First-principles data

Formula	Symmetry	Case	Theory	Result	measured
low-temperature tetragonal NiLa2O4	-	-	r²SCAN+U	shear elastic modulus 55 GPa; Young's modulus 145 GPa	-
calcium zirconium sulfide Ca2ZrS4	Pbam	-	r²SCAN+rVV10	bulk modulus B0 65 GPa	-
ruthenium hafnium germanide Ru2HfGe	Fm-3m	-	r²SCAN	bulk modulus B0 233 GPa	-
BaCaSn2Sb4	I4/mmm	-	r²SCAN	mean atomic volume 30.9 Å³/atom	-
Sc4Si3	Pnma	-	r²SCAN	ρ 3.28 g/cm^3; energy relative to competing phases 35 meV atom⁻¹; cohesive energy Ec 5.10 eV per atom; electronic DOS g(EF) 0.83 per eV per atom	-
barium copper niobium oxide BaCu3NbO5	Pc	-	r²SCAN	enthalpy of formation -1.94 eV per atom	-
La-Pd-Bi compound LaPdBi	P63mc	-	r²SCAN	mean atomic volume 26.5 Å³/atom	-
BeSiN2	R-3m	-	AFQMC on the volume (with the RPA's size correction)	AFQMC equilibrium volume 6.97 Å³/atom; auxiliary-field quantum Monte Carlo correction to the volume 0.3 %; AFQMC bulk modulus 287 GPa	BeSiN2 (Pna21): volume 8.36 Å³/atom (diffraction)
Hf-Mn-Zn compound HfMnZn2	P21/m	compare: mixture	RPBE	RPBE equilibrium volume 15.83 Å³/atom; ΔEf (RPBE) -0.168 eV per atom; largest atomic magnetic moment calculated with the RPBE functional 2.04 μ_B	-
ScAsSe3	Pnma	without spin polarization	r²SCAN+rVV10	ρ 4.70 g/cm^3; cohesive energy Ec 4.09 eV per atom	-
W2V2SrRa3O12	R-3	-	r²SCANh	computed energy gap 1.27 eV	-
indium tin antimonide InSn3Sb	Imma	(017) slab	r²SCAN+rVV10	surface energy σ 0.65 J m⁻²	-
bismuth ruthenium oxide BiRuO5	P-1	-	r²SCAN+rVV10	ρ 6.96 g/cm^3; energy relative to competing phases 71 meV atom⁻¹; cohesive energy Ec 4.36 eV per atom	-
Ho-Ni-Pb compound HoNiPb5	P21/m	-	r²SCAN	mean atomic volume 26.7 Å³/atom	-
AlSr2SbO5	I4/mmm	-	r²SCAN	mean atomic volume 15.7 Å³/atom	-
Mn-Nb-Sn compound Mn2NbSn	Fm-3m	-	r²SCAN+rVV10	largest atom-resolved magnetic moment 3.47 μ_B; magnetisation μ0M 0.97 T; magnitude of the spin polarization at the Fermi level 32 %; energy of the lowest non-ferromagnetic order relative to the ferromagnetic state 166 meV per magnetic atom	-